Calculated properties

We ran PET-OMat-S (machine-learned potential) on La₂Ir₂Ni (Immm) (+1.5% isotropic strain within the (001) plane) and found that its volume per atom is 21.5 Å³ per atom.

We ran SevenNet-0 (machine-learned potential) on Zr₂WN₃ (C2/m) and found that its volume per atom is 11.6 Å³ per atom.

When LaNiGa₃ (I4̄m2) is calculated with PBEsol, the volume per atom is 18.1 Å³ per atom.

When MgScCu₂ (Fm3̄m) is calculated with HSE06, the volume per atom is 16.5 Å³ per atom.

When MgSnTe₂ (R3̄m) is calculated with LDA, the volume per atom is 28.4 Å³ per atom.

When Ca₂NI (P6₃/mmc) is calculated with PBEsol, the volume per atom is 22.0 Å³ per atom.

When MgYIr₄ (F4̄3m) is calculated with HSE06, the volume per atom is 17.0 Å³ per atom.

We ran r2SCAN on Hf2Pd2LiAg (Amm2) and found that its volume per atom is 17.2 Å³ per atom.

When Cs₂CaCd₂Te₄ (C2/m) is calculated with r2SCAN, the volume per atom is 38.8 Å³ per atom.

When VAgZn₂ (P4/mmm) is calculated with r2SCAN+D3(BJ)-ATM, the volume per atom is 14.3 Å³ per atom.

We ran PET-OMat-S (machine-learned potential) on Mo₄AuC₂As (P6̄m2) and found that its volume per atom is 13.8 Å³ per atom.

We ran HISS+SOC on PtNiAgAl₃ (P4mm) and found that its volume per atom is 14.1 Å³ per atom.

When zircon ScVO₄ is calculated with r2SCAN+D3(BJ)-ATM, the volume per atom is 11.6 Å³ per atom. When it is measured, the volume is 11.79 Å³/atom (296 K, diffraction).

When Ni₉GaGe₂ (P3̄m1) is calculated with PBEsol, the volume per atom is 11.0 Å³ per atom.

When BaCuZn2 (R-3m) is calculated with r2SCAN, the volume per atom is 23.4 Å³ per atom.

We ran PBEsol on Al2Ir (P4/mmm) and found that its volume per atom is 16.9 Å³ per atom.